Computed values

At the GGA-PBE level, cubic ScPb$_2$TaO$_6$ (Fm$\bar{3}$m) shows a computed band gap of 2.6 eV. According to GGA-PBEsol, a sheet of SnPtSe4 (+2.25% biaxial strain in its plane) has an electron affinity of 4.7 eV. At the r2SCAN+D3(BJ) level, ordered In$_{0.5}$Ga$_{0.5}$Se (P$\bar{6}$m2) shows a volume of 27 Å³ per atom. At the GGA-PBE level, SnTiO$_2$Se (Pmm2) (pressure: 5 GPa) shows a computed band gap of 0.0 eV. According to PET-MAD-S 1.6 (machine-learned potential), V2TaMoP4 (P-6m2) (-3% biaxial strain in the (0001) plane, other dimensions held) has an energy relative to the unstrained cell of 32.81 meV/atom and a mean in-plane stress, positive in tension of -13.41 GPa. At the GGA-PBE level, IrRh$_2$Al$_3$ (Cmmm) shows a lattice constant a of 4.254 Å, a lattice constant b of 12.76 Å, a lattice constant c of 3.004 Å, a density of 9.759 g/cm³ and a mean distance to the nearest neighbour of 2.597 Å. At the GGA-PBE level, Cs$_2$MoNaF$_6$ (Fm$\bar{3}$m) shows a density of 4.545 g/cm³, a mean distance to the nearest neighbour of 2.337 Å, a lattice constant a of 8.999 Å and a mean distance from the Na site to its 6 nearest neighbours of 2.416 Å. At the LAK level, In2GaAl5N8 (P3m1) shows a hole mass (harmonic mean over directions) of 0.851 m_e. At the r2SCAN+D3(BJ)+SOC level, AlSb (Cmcm) (-1.5% uniaxial strain along [010]) shows a density of states within about 0.2 eV of the Fermi level of 0.370 states/eV per atom, an energy relative to the unstrained cell of 0.408 meV/atom and a uniaxial stress, positive in tension of -0.350 GPa. At the PET-OMAD-S (machine-learned potential) level, HfZrRe$_2$Si$_2$ (Amm2) (remark: without LO-TO splitting) shows a highest zone-center phonon of 464 cm⁻¹. According to GGA-PBE, tetrataenite (NiFe) ((001)-plane biaxial strain: +0.5%) has a magnetic moment of 1.6 μB per atom. Experiment gives unstrained Fe0.5Ni0.5 (alloy, Fm-3m) a saturation moment per atom of 1.69 μB (experimental value quoted from Swartzendruber et al.). According to PBE+D3(BJ), TiPb$_2$S$_4$Se$_2$ (P$\bar{3}$m1) (in the unit cell of TiSn$_2$S$_4$Se$_2$) has a density of states within about 0.2 eV of the Fermi level of 0.431 states/eV per atom. According to GGA-PBEsol, Gd$_2$SbO$_2$ (I4/mmm) has a density of states within about 0.2 eV of the Fermi level of 0.146 states/eV per atom, a spin polarisation near the Fermi level of -6.26 % and a largest spin moment on one atom of 6.769 μB. According to rev-vdW-DF2, CuSn$_3$O$_4$ (P4mm) (+1% biaxial (001) strain at constant perpendicular cell length) has a density of states within about 0.2 eV of the Fermi level of 0.226 states/eV per atom, an energy relative to the unstrained cell of 1.815 meV/atom and a mean in-plane stress, positive in tension of 1.995 GPa. According to GGA-PBE, Cd4ZnS5 (Imm2) has a volume of 25 Å³ per atom. According to PW91, CsRbZrCl$_6$ (F$\bar{4}$3m) (+1.6% strain applied along the [110] axis) has a computed smallest direct gap of 3.655 eV. At the GGA-PBEsol level, NaLaHf$_2$O$_6$ (P4/mmm) shows a computed band gap of 3.5 eV. At the HSE06@PBE level, MgZn$_2$O$_3$ (Imm2) (-1.2% strain applied along the [001] axis) shows a computed smallest direct gap of 3.288 eV. Experiment gives MgZn2O3 (alloy, P63mc) a band gap of 3.99 eV (film, optical transmission). According to LDA, BaPbZr$_2$O$_6$ (Pmm2) (+1.5% strain applied along the [001] axis) has an energy relative to the unstrained cell of 1.584 meV/atom and a uniaxial stress, positive in tension of 2.407 GPa. According to GGA-PBEsol, RuNi (P4/mmm) has a density of 11.14 g/cm³, a mean distance to the nearest neighbour of 2.557 Å, a lattice constant a of 2.557 Å, a lattice constant c of 3.641 Å and a mean distance from the Ni site to its 12 nearest neighbours of 2.563 Å. According to GGA-PBE, Eu$_3$InO (Pm$\bar{3}$m) (remark: doubtful) has a density of states within about 0.2 eV of the Fermi level of 2.066 states/eV per atom and a spin polarisation near the Fermi level of 57.13 %. At the SevenNet-l3i5 (machine-learned potential) level, Hf$_5$CN$_4$ (R$\bar{3}$m) shows a lowest optical phonon at the zone centre (negative if imaginary) of 66.01 cm⁻¹. At the GGA-PBE level, ordered Sc$_{0.75}$Al$_{0.25}$N (Pm) (+3% strain applied along the [100] axis) shows a volume of 13 Å³ per atom. According to PET-OMAD-S (machine-learned potential), ordered Zr$_{0.75}$Ti$_{0.25}$N (Imma) has an energy relative to the P4/mmm order of -0.170 meV/atom. At the MACE-MPA-0 (machine-learned potential) level, ordered GaP$_{0.25}$As$_{0.75}$ (Pmm2) shows a lowest optical phonon at the zone centre (negative if imaginary) of 73.50 cm⁻¹. At the SevenNet-l3i5 (machine-learned potential) level, Ir4SiGe3 (R3) shows a formation energy of -0.3 eV per atom. At the GGA-PBE level, NaHZnP2O7 (P-1) (+1.5% uniaxial strain along [100]) shows a computed smallest direct gap of 4.554 eV. At the r²SCAN level, PbSi5N8 (R-3m) (remark: without LO-TO splitting) shows a highest zone-center phonon of 902 cm⁻¹. At the HSE level, SnTiO$_2$Te (Pmm2) shows a computed band gap of 0.0 eV. According to r²SCAN, GeC5Si2 (Cm) has a computed band gap of 1.5 eV. At the PBE+D3(BJ) level, LiAg$_2$Al (Fm$\bar{3}$m) shows an elastic constant C44 of 65.71 GPa, a Poisson's ratio (Hill average) of 0.299, a longitudinal speed of sound in a polycrystal of 4.532 km/s, a transverse speed of sound in a polycrystal of 2.428 km/s and an elastic Debye temperature of 327.2 K. At the GGA-PBE level, In$_4$B$_2$P$_5$As (Pm) (remark: doubtful: the gap is so narrow that the bands may be crossed or inverted) shows a computed band gap of 0.0 eV.